MACE-MPA-0 (machine-learned potential) run on β-CrO4P in Cmcm, no. 63 (remark: not the ground state) finished: average volume per atom = 10.8 A^3/atom [measured: CrO4P (Imma): volume = 11.74 Å³/atom (diffraction)]
PBEsol run on MgO in F-43m, no. 216 finished: average electronic part of the relative permittivity = 3.058 [measured: MgO (Fm-3m): electronic permittivity = 2.95 (table mostly at 300 K)]
MACE-MPA-0+D3(BJ) (machine-learned potential) run on Mg3Se5Zn2 in I4/mmm, no. 139 finished: lowest zone-center optical phonon frequency (negative if imaginary) = 39.75 cm^-1
HSE06 run on Br3ClMg2, two-dimensional structure finished: ionisation energy = 8.18 eV
PBEsol run on Rh6B2Sn5 in P-62m, +0.8% uniaxial strain along [11-20] finished: lattice constant a = 6.578 Å, lattice constant c = 5.541 Å, density = 9.804 g/cm³, average nearest-neighbour interatomic distance = 2.378 Å, min. Sn–1NN distance = 2.655 Å, distance from Sn to its farthest first-shell neighbor = 2.868 Å [measured: unstrained Rh6B2Sn5 (P-62m): a = 6.548, c = 5.573 Å]
PET-OMat-S (machine-learned potential) run on Pb3Ru4Si in R3, no. 146 finished: GH = 30.62 GPa, polycrystalline Young's modulus (Hill) = 84.24 GPa, elastic stiffness c11 = 174.4 GPa, elastic stiffness c12 = 101.1 GPa, elastic stiffness c13 = 68.19 GPa, elastic stiffness c33 = 193.0 GPa
r2SCAN run on CaReSbBi in I4/mmm finished: electronic density of states near the Fermi level (within about 0.2 eV) = 0.614 states/eV per atom
r2SCAN run on AlBBiPd6 in P-6, no. 174, -1.2% uniaxial strain along [0001] finished: average strain perpendicular to the loading direction = 0.462 %
PBEsol run on Ga4Al2P5As in Pmm2, at 1 GPa finished: average volume per atom = 20.4 A^3/atom
RPBE run on AuCl6Cs2Mn in P-3m1, no. 164, at 8 GPa finished: electronic density of states near the Fermi level (within about 0.2 eV) = 0.310 states/eV per atom, electron spin polarization in an energy window around EF = 83.06 %, maximum site-projected spin moment = 3.978 Bohr magnetons
PBE run on NiSi4TiZr2 in Pm, no. 6 finished: electronic density of states near the Fermi level (within about 0.2 eV) = 0.501 states/eV per atom, GH = 48.26 GPa, polycrystalline Young's modulus (Hill) = 129.9 GPa
PBE run on Co2NiPdPt2 in C2/m, no. 12, at 6 GPa finished: lattice constant a = 8.202 Å, b = 3.782 Å, lattice constant c = 5.251 Å, density = 14.31 g/cm³, average nearest-neighbour interatomic distance = 2.608 Å, min. Ni–1NN distance = 2.625 Å
HSE06 run on HgSSeZn in Pmm2, no. 25, +3% biaxial strain in the (001) plane, other dimensions held finished: calculated Eg (direct) = 0.951 eV
PBEsol run on rock salt SSr in Fm-3m, no. 225, +1.2% biaxial strain in the (110) plane finished: ΔE vs. the undeformed cell = 2.117 meV atom⁻¹, average in-plane normal stress (+ tensile, − compressive) = 1.244 GPa
PBE run on O2PbSeZr in P4/mmm, no. 123 (remark: doubtful: it includes the strain energy of another functional's geometry) finished: E_form = -1.86 eV per atom
PBE run on cubic BaO3Zr in Pm-3m, no. 221 finished: bulk elastic modulus = 149 GPa
PBE run on Fe5CuSe6 in R-3, +1.5% biaxial strain in the (0001) plane, other dimensions held finished: total magnetic moment per atom = 0.94 μB/atom
rigid-ion Morse (force field) run on ZnSnO3 in R3c, +1.5% uniaxial strain along [0001] finished: average volume per atom = 11.1 A^3/atom
HSE06@PBE run on Ba3SnO4, sheet, +2% uniaxial strain along a shortest lattice vector (remark: doubtful) finished: ionisation energy = 4.22 eV
PBE run on CaCo2La2 in C2/c, no. 15 finished: maximum site-projected spin moment = 0.000 Bohr magnetons
PBEsol run on InS, two-dimensional structure, +1.5% uniaxial strain in its plane, at right angles to a shortest lattice vector finished: conduction-band effective mass = 0.23 mₑ
PBE+D3(BJ) run on zinc blende CdTe finished: calculated Eg (direct) = 0.661 eV [measured: band gap = 1.45 eV (298 K)]
r2SCAN run on N2PbTi in P4/nmm, no. 129 (remark: doubtful) finished: conduction-band effective mass = 0.34 mₑ
PBEsol run on HfPtS2Se2 in P2/m, +3.38% shear strain between [001] and [010] finished: calculated E_gap = 0.31 eV